First-principles data

Compound  Symmetry  Case  Method  Remark  Atomic volume [A^3/atom]  observed
ScxBi1−xVO4 (x = 0.375)  I41/amd  random-alloy phase  DFT (r2SCAN)  -  13.3  -
PtSn4  Ccce  -  DFT (r2SCAN)  -  23.9  volume 23.39 Å³/atom (diffraction)
rock-salt manganese mononitride  Fm-3m  -  DFT (r2SCAN)  -  9.2  -
ZnSn0.625Si0.375As2  I-42d  random alloy  r2SCAN+rVV10  -  23.5  -
Cr3Co  Pm-3n  -  DFT (r2SCAN)  -  11.7  -
MoxW1−xS2 (x = 0.744)  R3m  random-alloy phase  r2SCAN+rVV10  -  18.1  -
Nb2Ga0.75Sn0.25C  P63/mmc  random-alloy phase  DFT (r2SCAN)  -  14.8  -
beta-lithium orthotantalate  C2/c  -  DFT (r2SCAN)  -  9.3  volume 9.43 Å³/atom (293 K, diffraction)
GeNbTe  P4/nmm  -  r2SCAN+rVV10  -  21.9  -
clinopyroxene ZnSiO3  C2/c  -  DFT (r2SCAN)  -  11.1  volume 11.05 Å³/atom (diffraction)
CaBi4O9  P2/c  -  DFT (r2SCAN)  -  14.7  -
nickel niobate (NiNb2O6)  P42/mnm  -  r2SCAN+U  -  11.3  NiNb2O6 (Pbcn): volume 11.16 Å³/atom (diffraction)
GdxY1−xAlO3 (x = 0.75)  Pnma  random-alloy phase  DFT (r2SCAN)  -  10.3  -
Aurivillius-phase barium bismuth niobate  -  -  DFT (r2SCAN)  -  13.7  -
Cr3.75W1.25Si3  I4/mcm  random-alloy phase  DFT (r2SCAN)  -  12.9  -
manganese aluminate spinel  -  -  r2SCAN+U  -  9.9  -
SrxBa1−xTiO3 (x = 0.095)  Pm-3m  random-alloy phase  DFT (r2SCAN)  The cell didn't keep the structure that is given, since the atoms of one kind of site moved 0.14 Å together, so its values are those of a distorted form  12.9  -
MgxZn1−xSiAs2 (x = 0.5)  I-42d  random-alloy phase  DFT (r2SCAN)  -  22.4  -
CaSnP4O12  C2/c  -  DFT (r2SCAN)  -  15.1  -
(YxIn1−x)2O3 (x = 0.896)  Ia-3  random-alloy phase  DFT (r2SCAN)  -  14.8  -
ZrxLu1−xGe2 (x = 0.5)  Cmcm  random-alloy phase  DFT (r2SCAN)  -  19.0  -
WxTa1−xS2 (x = 0.5)  R3m  random-alloy phase  r2SCAN+rVV10  -  18.7  -
GdTixGa1−xO3 (x = 0.5)  Pnma  random-alloy phase  r2SCAN+U  -  11.6  -
SrxNi1−xO (x = 0.938)  Fm-3m  random-alloy phase  DFT (r2SCAN)  -  17.0  -